| compound | symmetry | system | method | remark | result | experimental value |
|---|---|---|---|---|---|---|
| CuAgGa2Br8 | C2 | at 6 GPa | r²SCAN+D3(BJ) | - | low-frequency dielectric constant 5.8 | - |
| Rb4LiH5 | R-3m | - | HSE06 | without LO-TO splitting | ω_max(Γ) 807 cm-1 | - |
| Ca3MgAg2 | P4/mmm | - | r²SCAN+SOC | - | density of states within about 0.2 eV of the Fermi energy 0.769 states/eV per atom | - |
| Si2N2O | Cmc21 | +0.8% biaxial strain in the (100) plane | G0W0+BSE | - | refractive index at λ = 589 nm from the Bethe–Salpeter equation 1.850 | unstrained Si2N2O (Cmc21): refractive index 1.855 (at 589 nm, middle principal value) |
| Ga5Sb3Te3 | Pmm2 | - | PBEsol | - | ΔHf -0.18 eV per atom | - |
| NaBeBi | P63/mmc | - | HSE06 | - | θD from elastic constants 231.4 K | - |
| SrCuBiF | P4/nmm | - | HSE06 | - | lowest zone-center optical phonon frequency (negative if imaginary) 48.08 cm-1 | - |
| Zr2Ti3MoC6 | P4/mmm | - | r²SCAN+SOC | - | mean atomic volume 11.2 Å3/atom | - |
| Li2CaMgBr4Cl2 | P1 | - | PET-MAD-S 1.6+D3(BJ) (machine-learned potential) | - | bulk modulus B0 29 GPa | - |
| TaW3Mo4 | Pmmm | -0.75% biaxial strain in the (100) plane | r2SCAN | - | a-axis lattice constant 3.195 Å; length of lattice vector b 4.448 Å; lattice constant c 8.902 Å; density ρ 14.65 g/cm³; mean nearest-neighbour (NN) spacing 2.724 Å; shortest W nearest-neighbour distance 2.707 Å | - |
| Tl2WCl6 | Fm-3m | - | r2SCAN | - | density ρ 5.635 g/cm³; mean nearest-neighbour (NN) spacing 2.611 Å; a-axis lattice constant 9.828 Å; average of the 6 shortest interatomic distances from the W site 2.364 Å | a = 9.87 Å (K2PtCl6 type) |
| zirconium disulfide | P6_3mc | +2% uniaxial strain along [11-20] | rVV10 | - | mean atomic volume 23.6 Å3/atom | - |